Simulation summary

niobium oxide diiodide (NbOI2) in C2 by r²SCAN+rVV10 => calculated band gap 1.06 eV; vs observed: NbOI2 (C2): optical gap 1.74 eV (nanostructure, 100 nm, optical absorption)
PdTiSi2 (010) in Pmc2_1, t_film = 4.8 Å by PBEsol => ionization energy 4.75 eV
Pb2SeS in P4/mmm by HSE06@PBE => calculated band gap 0.75 eV; vs observed: PbS0.5Se0.5 (alloy, Fm-3m): band gap 0.33 eV (300 K)
Ti8C5 in R-3m by r2SCAN => lattice constant a 6.127 Å, lattice constant c 14.87 Å; vs observed: a = 6.115, c = 14.9 Å (trigonal ordered)
Janus SnSSe in P3m1, nanosheet, thickness of 3 layers by r²SCAN+D3(BJ) (remark: doubtful) => ionization energy 5.99 eV
NiFeC2O6 in R-3 by PBEsol => density of states within about 0.4 eV of the Fermi level 0.334 states/eV per atom, spin polarisation near the Fermi level -99.33 %, largest spin moment on one atom 3.689 μB, energy of mixing from FeCO3 and NiCO3 in the R-3c structure -10.60 meV/atom
NbMo3S3Se2Te3 in Pm by rev-vdW-DF2 => calculated band gap 0.00 eV
MgZn3Sn2O8 in Pm by PBE => mean distance from Mg to its 6 nearest neighbours 2.248 Å, mean distance from Zn to its 6 nearest neighbours 2.328 Å
Li2N2S3O3 in C2 by PBE (remark: doubtful: it includes the strain energy of another functional's geometry) => energy of formation -0.37 eV/atom
Hg4CdS5 (100) in Imm2, t_film = 4.2 Å by LDA (remark: doubtful: it includes the strain energy of another functional's geometry) => surface energy 0.39 J/m2
Al2Ga3P4As in Cm, point defect Ga_{P}^{0} (site 3 of 4), 30-atom supercell, referenced to the pure elements by PET-OMat-S (machine-learned potential) => defect formation energy 3.14 eV
B2NP in R3m, point defect v_{P}^{0}, 52-atom supercell by HSE06@PBE (remark: doubtful) => net spin moment of the cell 1 μB